DFT results

trigonal Hf3SSe2Te3 (P3m1) by rev-vdW-DF2 -> V/N 26.8 Å³/atom
triclinic C6H4F8N2O6 (P-1) by rVV10 -> V/N 10.5 Å³/atom; vs experimental value: volume 11.69 Å³/atom (293 K, diffraction)
tetragonal Ti2MnNi2CoAl2 (P-4m2) by HISS -> V/N 12.1 Å³/atom
orthorhombic AgSn (Cmmm) by SCAN -> V/N 23.6 Å³/atom
tetragonal ordered In0.5Al0.5BP2 (I-42m) by LAK -> V/N 17.2 Å³/atom
monoclinic C7H5As (Pc) by rVV10 -> V/N 12.2 Å³/atom
Mn3PtNi2 (Cmmm) by DFT (PBEsol) (remark: not the ground state) -> V/N 12.8 Å³/atom
orthorhombic La2Cu2Ag (Immm) by DFT (r2SCAN) -> V/N 22.4 Å³/atom
Ba3Mn2FeO9 (P3m1), -1.5% biaxial strain in the (0001) plane by MACE-MPA-0 (machine-learned potential) (remark: doubtful) -> V/N 12.7 Å³/atom
InTe2 (P-3m1), +0.5% biaxial strain in the (10-10) plane by DFT (LDA) -> V/N 28.8 Å³/atom
tetragonal NbAu4 (I4/mmm) by SevenNet-l3i5 (machine-learned potential) -> V/N 18.0 Å³/atom
C4F6 (R-3m), at 1.5 GPa by rVV10 -> V/N 12.0 Å³/atom
tetragonal Ru4Ni (I4/m) by DFT (PBEsol) -> V/N 12.9 Å³/atom
orthorhombic MgAgZn2Te4 (Ama2) by DFT (r2SCAN) -> V/N 30.5 Å³/atom
FeSnPb (Ima2), no spin by HISS -> V/N 19.4 Å³/atom
Sc4Pd4SnPb (P4/m) by MACE-MPA-0 (machine-learned potential) -> V/N 19.7 Å³/atom
Sr4Sn3O10 (I4/mmm) by SevenNet-0 (machine-learned potential) -> V/N 14.5 Å³/atom
orthorhombic ordered Cd0.5Hg0.5S0.25Se0.5Te0.25 (Amm2) by Stillinger-Weber (force field) -> V/N 28.5 Å³/atom
tetragonal Cs2NiBrCl5 (I4mm), +1.2% biaxial strain in the (001) plane by PET-OMat-S (machine-learned potential) -> V/N 32.7 Å³/atom
tetragonal Nb7Si (I4/mmm) by DFT (r2SCAN) -> V/N 17.4 Å³/atom
CdHg2S2Se (R3m), -1.5% biaxial strain in the (0001) plane by DFT (r2SCAN) -> V/N 26.6 Å³/atom
orthorhombic HfZr2Pt4Ge4 (Immm), at 6 GPa by hybrid DFT (HSE06) -> V/N 16.5 Å³/atom
orthorhombic Ti2ZnGa3 (Cmmm), -1% uniaxial strain along [100] by MACE-MPA-0 (machine-learned potential) -> V/N 15.4 Å³/atom
VCrN (P-31m) by DFT (r2SCAN) -> V/N 9.9 Å³/atom
orthorhombic IrTl2PO8 (Cmmm) by SCAN+rVV10 -> V/N 11.6 Å³/atom
CsRbPtH4 (I-4m2), -1% uniaxial strain along [100] by PET-OMAD-S (machine-learned potential) -> V/N 21.6 Å³/atom
rhombohedral Mg4RhPd2Ag (R-3m) by DFT (PBEsol) -> V/N 15.7 Å³/atom
rhombohedral In3Al2N2P3 (R3m), -3% biaxial strain in the (0001) plane by DFT (PBEsol) -> V/N 18.3 Å³/atom
GaS (Pnnm) by DFT (PBEsol) -> V/N 20.0 Å³/atom; vs experimental value: GaS (P63/mmc): volume 21.57 Å³/atom (diffraction)
orthorhombic W2MoCo3 (Pmm2), at 1.5 GPa by hybrid DFT (HSE06) -> V/N 12.8 Å³/atom
trigonal HfSn2SSe5 (P3m1), -1.5% uniaxial strain along [1-100] by PET-OMat-S+D3(BJ) (machine-learned potential) -> V/N 24.7 Å³/atom
rhombohedral LuY2Fe9 (R-3m) by SevenNet-l3i5 (machine-learned potential) -> V/N 15.1 Å³/atom